## lautite (CuAsS) (space group Pnma, no. 62), +0.75% (001) biaxial strain
DFT (PBEsol) results
N(E) within ~0.4 eV of EF: 0.111 states/eV per atom
ΔE vs. the undeformed cell: 0.546 meV atom⁻¹
⟨σ∥⟩ (tension positive): 0.677 GPa

## Cs₂ZrF₄Br₂ (space group P4/mmm, no. 123)
vdW-DF-C09 results
DOS(EF): 0.416 states/eV per atom

## AgBiSe2 (space group P4/mmm)
revPBE+D3(BJ) results
remark: doubtful
avg. Fermi velocity vF: 3.888 10⁵ m/s

## PbTiO₃, 2D sheet
DFT (PBEsol) results
vertical distance between the top and bottom atoms: 4.449 angstrom
unit-cell parameter a: 5.149 angstrom
mean bond length between the Pb site and its 3 nearest neighbours: 2.224 angstrom

## In₂AlP₂As (space group I-4m2, no. 119)
DFT (PBEsol) results
bulk modulus: 69 GPa

## Ba₂BiTaO₆ (space group R-3, no. 148), -0.8% (0001) biaxial strain
DFT (PBEsol) results
unit-cell parameter a: 6.023 angstrom
length of lattice vector c: 14.72 angstrom
density ρ: 8.194 g/cm3
mean nearest-neighbour distance: 2.157 angstrom
minimum first-shell distance around Bi: 2.327 angstrom
longest Bi bond length in the first coordination shell: 2.327 angstrom

## Y₃ScIn₄Ga₄N₁₂ (space group P3m1, no. 156)
DFT (PBEsol) results
calculated minimum direct energy gap: 1.374 eV

## TaNbO₅ (space group Pm, no. 6), -2% (001) biaxial strain
DFT (PBEsol) results
average volume per atom: 13 Å³ per atom

## diamond-cubic Ge (space group Fd-3m)
PBE+SOC results
average volume per atom: 25 Å³ per atom
measured: volume 22.64 Å³/atom (298 K, diffraction)

## HfZrW₂Cr₂ (space group Imm2, no. 44)
SevenNet-0 (machine-learned potential) results
lowest zone-center optical phonon frequency (negative if imaginary): 64.82 cm-1

## Cs₃As (space group Fm-3m, no. 225)
r2SCAN meta-GGA results
density ρ: 4.540 g/cm3
mean nearest-neighbour distance: 3.832 angstrom
unit-cell parameter a: 8.849 angstrom
mean bond length between the As site and its 8 nearest neighbours: 3.832 angstrom

## Pb₂BiVO₆ (space group P4/mmm, no. 123), pressurized to 6 GPa
rev-vdW-DF2 results
remark: not the ground state
spin polarization near the Fermi level: 70.93 %
largest local spin magnetic moment μ_spin: 0.982 Bohr magnetons

## Ca₂Pd₂Ge (space group Fdd2, no. 43), +0.5% (100) biaxial strain
DFT (PBE) results
N(E) within ~0.2 eV of EF: 0.331 states/eV per atom

## BaPbNb2O6 (space group P4/mmm)
r2SCAN meta-GGA results
N(E) within ~0.2 eV of EF: 0.297 states/eV per atom

## wurtzite CdO (space group P6₃mc, no. 186), +1% (11-20) biaxial strain
PET-OMat-S (machine-learned potential) results
ΔE vs. the undeformed cell: 1.054 meV atom⁻¹
⟨σ∥⟩ (tension positive): 1.016 GPa

## α-GaAsO4 (space group P3121)
MACE-MPA-0 (machine-learned potential) results
average volume per atom: 15 Å³ per atom
measured: volume 13.61 Å³/atom (173 K, diffraction)

## GeSi11 (space group P3m1), on the lattice of PbSi11
HSE06 hybrid DFT results
calculated minimum direct energy gap: 2.006 eV

## KNaSe (space group P4/nmm)
DFT-LDA results
calculated E_gap: 2.1 eV

## KVOSe (space group Pmm2, no. 25)
DFT-LDA results
N(E) within ~0.2 eV of EF: 0.458 states/eV per atom
avg. Fermi velocity vF: 2.371 10⁵ m/s
spin polarization near the Fermi level: 98.71 %
largest local spin magnetic moment μ_spin: 1.714 Bohr magnetons

## Al₃P₂As (space group P3m1, no. 156)
GFN1-xTB (tight binding) results
C44: 29.81 GPa

## Sr₄In₂PN (space group Amm2, no. 38), uniaxially strained by -2% along [100]
PET-OMAD-S (machine-learned potential) results
average volume per atom: 29 Å³ per atom

## ScCu₃Se₃ (space group R-3, no. 148), pressurized to 10 GPa
DFT (PBEsol) results
electron band mass: 0.73 m0

## Pb2Mg2S3Se (space group P3m1)
PET-OMat-S (machine-learned potential) results
remark: without LO-TO splitting
highest phonon wavenumber at q = 0 (without LO–TO splitting): 333 cm-1

## NiSiAs (space group F-43m, no. 216)
r2SCAN meta-GGA results
N(E) within ~0.2 eV of EF: 0.528 states/eV per atom
avg. Fermi velocity vF: 6.260 10⁵ m/s

## Ba₃SrTa₂O₉ (space group P-3m1, no. 164), +1.6% (11-20) biaxial strain
PET-MAD-S 1.6 (machine-learned potential) results
average volume per atom: 16 Å³ per atom
measured: unstrained Ba3SrTa2O9 (P63/mmc): volume 16.34 Å³/atom (diffraction)

## CsCl-type SiRu (space group Pm-3m)
AM05 results
N(E) within ~0.2 eV of EF: 0.114 states/eV per atom

## Sn₃Ge₇ (space group R3m, no. 160), +2.25% (0001) biaxial strain
DFT (PBEsol) results
N(E) within ~0.2 eV of EF: 0.111 states/eV per atom
ΔE vs. the undeformed cell: 9.626 meV atom⁻¹
⟨σ∥⟩ (tension positive): 2.312 GPa

## SnSi₃ (space group P-3m1, no. 164), -1.5% (10-10) biaxial strain
RPBE results
ΔE vs. the undeformed cell: 5.355 meV atom⁻¹
⟨σ∥⟩ (tension positive): -2.420 GPa

## Mg₄Zn₃O₇ (space group R-3m, no. 166)
rigid-ion Morse (force field) results
remark: without LO-TO splitting
highest phonon wavenumber at q = 0 (without LO–TO splitting): 722 cm-1

## GaAl₃N₄ (space group P-4m2, no. 115), under biaxial strain of -3.6% in the (110) plane, other dimensions fixed
TASK results
remark: doubtful
direction-averaged hole mass mh (harmonic mean): 0.788 m0

## ZrNiSi₄ (space group R-3m, no. 166)
PET-OMat-S (machine-learned potential) results
Voigt–Reuss–Hill shear modulus: 62.68 GPa
E_VRH: 160.4 GPa
C11: 192.9 GPa
C12: 97.27 GPa
C13: 63.54 GPa
C33: 259.5 GPa

## CdZnSe₂ (space group P-4m2, no. 115)
r2SCAN meta-GGA results
vt (polycrystal): 1.968 km s⁻¹
Debye temperature (elastic): 223.4 K